Computed values

r²SCAN predicts that LiCoRhSb (space group P4/nmm) has a magnetization M of 0.16 μB per atom.
r²SCAN+rVV10 predicts that Ga(IO3)3 (space group P63) has an E_form of -0.69 eV atom⁻¹.
r²SCAN gives LuIr2 (space group Fd-3m) a crystallographic density D_x of 17.88 g/cm^3, a cohesive energy of 7.07 eV atom⁻¹ and a total DOS at the Fermi energy of 0.55 per eV per atom.
r²SCAN predicts that tetragonal YOF (space group P4/nmm) has an E_form of -4.19 eV atom⁻¹. When YOF (R-3m) is measured, the formation enthalpy is -1235 kJ/mol (powder, 298 K, oxide melt drop solution calorimetry).
HSE gives MgP4 (space group P21/c) a calculated band gap E_g of 1.20 eV.
r²SCAN+rVV10 predicts that NeWI3 (space group P-6) has an E_form of -0.05 eV atom⁻¹.
r²SCAN+U gives CoCr5O9 (space group P-1) a magnetization M of 0.00 μB per atom.
r²SCAN gives NiCoSe2 (space group P4/nmm) a crystallographic density D_x of 6.01 g/cm^3 and a cohesive energy of 3.83 eV atom⁻¹.
GGA-PBE gives BaAuPb (space group P-62m) a volume per atom of 31.6 Å³/atom.
r²SCAN predicts that Ni3Fe3Se5S3 (space group Cm) has a crystallographic density D_x of 5.45 g/cm^3, an energy relative to competing phases of 8 meV atom⁻¹ and a total DOS at the Fermi energy of 0.32 per eV per atom.
GGA-PBE predicts that Ru2IrO6 (space group P42/mnm) has a crystallographic density D_x of 8.45 g/cm^3, an energy relative to competing phases of -13 meV atom⁻¹, a cohesive energy of 5.36 eV atom⁻¹ and a total DOS at the Fermi energy of 0.48 per eV per atom.
r²SCAN predicts that Sc5Ga13 (space group Cmmm) has a volume per atom of 17.1 Å³/atom.